Simulation summary

Within GGA-PBEsol, ZrRbKCl4Br2 (space group I-4) is found to have a mean atomic volume of 30.1 Å^3/atom.
Sb2Se3 (antimony triselenide) (space group C2/m) was studied in rev-vdW-DF2, where its mean atomic volume equals 27.1 Å^3/atom. In the lab, Sb2Se3 (Pnma) shows a volume of 27.09 Å³/atom (diffraction).
Within DFT-LDA, CuFe2TiZr2 (space group I4/mmm) is found to have a mean atomic volume of 14.4 Å^3/atom.
Within rev-vdW-DF2, Cu4Sb4SeS3Te4 (space group Pm) is found to have a mean atomic volume of 24.9 Å^3/atom.
Al7GaAs8 (space group Pmm2) was studied in r²SCAN, where its mean atomic volume equals 22.9 Å^3/atom.
Within WC, La2S3 (lanthanum sesquisulfide) (space group R-3c) is found to have a mean atomic volume of 28.9 Å^3/atom. As measured, La2S3 (Pnma) has a volume of 25.78 Å³/atom (diffraction).
Within r²SCAN, Rh2SrO6 (space group P-31m) is found to have a mean atomic volume of 13.8 Å^3/atom.
Zn2CdS3 (space group R3m) was studied in HSE, where its mean atomic volume equals 21.7 Å^3/atom.
Within AM05, CdNaRbO2 (space group C2/c) is found to have a mean atomic volume of 18.3 Å^3/atom.
Within r²SCAN+rVV10, Pd3Te2 (space group R32) is found to have a mean atomic volume of 21.1 Å^3/atom.
pyrochlore lutetium titanate (space group Fd-3m) was studied in MACE-MPA-0 (machine-learned potential), where its mean atomic volume equals 11.5 Å^3/atom.
SnSiGeSe6 (space group C2) was studied in PET-MAD-S 1.6+D3(BJ) (machine-learned potential), where its mean atomic volume equals 27.4 Å^3/atom.